Computed values

silicon carbide (SiC) (P-6m2, hexagonal) / r2SCAN+rVV10 / volume per atom: 10.4 Å^3/atom [experimental value: SiC (24-layer polytype, R3m): volume = 10.37 Å³/atom (diffraction)]
AgTaS3 (Cmcm) / r2SCAN+rVV10 / volume per atom: 18.4 Å^3/atom [experimental value: volume = 18.39 Å³/atom (diffraction)]